Simulation summary

PbSnO3 (Amm2) (+1.5% biaxial strain in the (010) plane) was studied in PET-MAD-S 1.6 (machine-learned potential) (remark: without LO-TO splitting), where its maximum zone-center phonon frequency (no LO-TO splitting) equals 633 cm⁻¹.
sodium tetrathiophosphate (I$\bar{4}$3m, No. 217) (+1.5% [111] uniaxial strain) was studied in DFT (PBEsol) (remark: without LO-TO splitting), where its maximum zone-center phonon frequency (no LO-TO splitting) equals 515 cm⁻¹. Measurements on unstrained Na3PS4 (P-421c) find a highest zone-centre phonon of 570 cm⁻¹ (powder, 100 K, Raman).
Au$_{2}$MgGeS$_{4}$ (I$\bar{4}$2m, No. 121) was studied in MACE-MPA-0 (machine-learned potential) (remark: without LO-TO splitting), where its maximum zone-center phonon frequency (no LO-TO splitting) equals 299 cm⁻¹.
Within PET-OMat-S (machine-learned potential), hR3-calcium disilicide (under biaxial strain of +2.4% in the (0001) plane, other dimensions fixed) (remark: without LO-TO splitting) is found to have a maximum zone-center phonon frequency (no LO-TO splitting) of 377 cm⁻¹. In experiments on unstrained CaSi2 (layered Zintl phase, R-3m), the highest zone-centre phonon is 415 cm⁻¹ (powder, Raman spectroscopy).
Within DFT-LDA, K$_{2}$CdF$_{2}$I$_{2}$ (P4/mmm, No. 123) (remark: without LO-TO splitting) is found to have a maximum zone-center phonon frequency (no LO-TO splitting) of 370 cm⁻¹.
Sr$_{2}$PbZrO$_{6}$ (Fm$\bar{3}$m, No. 225) was studied in DFT (PBEsol) (remark: without LO-TO splitting), where its maximum zone-center phonon frequency (no LO-TO splitting) equals 798 cm⁻¹.
A free-standing 2D crystal of AlGa$_{5}$Se$_{6}$ was studied in PET-MAD-S 1.6+D3(BJ) (machine-learned potential) (remark: without LO-TO splitting), where its maximum zone-center phonon frequency (no LO-TO splitting) equals 389 cm⁻¹.
NiHfO$_{3}$ (R$\bar{3}$, No. 148) was studied in DFT (PBE) (remark: without LO-TO splitting), where its maximum zone-center phonon frequency (no LO-TO splitting) equals 636 cm⁻¹.
Within LDA+U, CdI2-type manganese diiodide (remark: not the ground state; without LO-TO splitting) is found to have a maximum zone-center phonon frequency (no LO-TO splitting) of 190 cm⁻¹.
Zn$_{2}$SnGeN$_{4}$ (Pc, No. 7) was studied in r2SCAN+D3(BJ) (remark: without LO-TO splitting), where its maximum zone-center phonon frequency (no LO-TO splitting) equals 740 cm⁻¹.
trigonal elemental selenium (P3$_{1}$21, No. 152) (+1% biaxial strain parallel to (0001)) was studied in rVV10 (remark: without LO-TO splitting), where its maximum zone-center phonon frequency (no LO-TO splitting) equals 195 cm⁻¹. In experiments on unstrained Se (chain-structured selenium, P3121), the highest zone-centre phonon is 236 cm⁻¹ (powder, Raman spectroscopy).
Within PBE+D3, lithium metaarsenate (R3m, No. 160) (remark: without LO-TO splitting) is found to have a maximum zone-center phonon frequency (no LO-TO splitting) of 807 cm⁻¹.
Within SevenNet-l3i5 (machine-learned potential), Zn$_{2}$SeTe (P3m1, No. 156) (uniaxial strain ∥ [0001]: +3%, transverse dimensions constant) (remark: without LO-TO splitting) is found to have a maximum zone-center phonon frequency (no LO-TO splitting) of 177 cm⁻¹.
Within MACE-MPA-0 (machine-learned potential), Ga$_{2}$AlSb$_{3}$ (Imm2, No. 44) (+1% [100] uniaxial strain) (remark: without LO-TO splitting) is found to have a maximum zone-center phonon frequency (no LO-TO splitting) of 280 cm⁻¹.
HfSi$_{4}$C$_{5}$ (P3m1, No. 156) was studied in PET-OMat-S (machine-learned potential) (remark: without LO-TO splitting), where its maximum zone-center phonon frequency (no LO-TO splitting) equals 885 cm⁻¹.
Na$_{4}$Hg$_{2}$SbAs (Amm2, No. 38) was studied in PET-MAD-S 1.6 (machine-learned potential) (remark: without LO-TO splitting), where its maximum zone-center phonon frequency (no LO-TO splitting) equals 198 cm⁻¹.
Ga$_{4}$Al$_{4}$As$_{7}$Sb (Pm, No. 6) was studied in PET-OMAD-S (machine-learned potential) (remark: without LO-TO splitting), where its maximum zone-center phonon frequency (no LO-TO splitting) equals 363 cm⁻¹.
InAl2P3 (Pmm2) (-3.6% biaxial strain in the (010) plane) was studied in DFT (PBE) (remark: without LO-TO splitting), where its maximum zone-center phonon frequency (no LO-TO splitting) equals 452 cm⁻¹.
tetragonal molybdenum(IV) oxide was studied in r2SCAN meta-GGA (remark: without LO-TO splitting), where its maximum zone-center phonon frequency (no LO-TO splitting) equals 605 cm⁻¹. Experimentally, MoO2 (monoclinic, P21/c) has a highest zone-centre phonon of 740 cm⁻¹ (film, Raman spectroscopy).
CdHg$_{2}$Se$_{3}$ (P3m1, No. 156) was studied in SevenNet-0+D3(BJ) (machine-learned potential) (remark: without LO-TO splitting), where its maximum zone-center phonon frequency (no LO-TO splitting) equals 179 cm⁻¹.
Within DFT-LDA, RbCdSb (P4/nmm, No. 129) (+2.4% biaxial strain parallel to (001)) (remark: without LO-TO splitting) is found to have a maximum zone-center phonon frequency (no LO-TO splitting) of 143 cm⁻¹.
Within r2SCAN meta-GGA, Li$_{2}$SrSnS$_{4}$ (I$\bar{4}$2m, No. 121) (at p = 2 GPa) (remark: without LO-TO splitting) is found to have a maximum zone-center phonon frequency (no LO-TO splitting) of 387 cm⁻¹.
MgAgP (Pnma, No. 62) (-1.5% biaxial strain parallel to (001)) was studied in CHGNet 0.3.0+D3(BJ) (machine-learned potential) (remark: without LO-TO splitting), where its maximum zone-center phonon frequency (no LO-TO splitting) equals 302 cm⁻¹.
Pb$_{3}$HfTi$_{2}$O$_{9}$ (Cmmm, No. 65) was studied in MACE-MPA-0 (machine-learned potential) (remark: without LO-TO splitting), where its maximum zone-center phonon frequency (no LO-TO splitting) equals 797 cm⁻¹.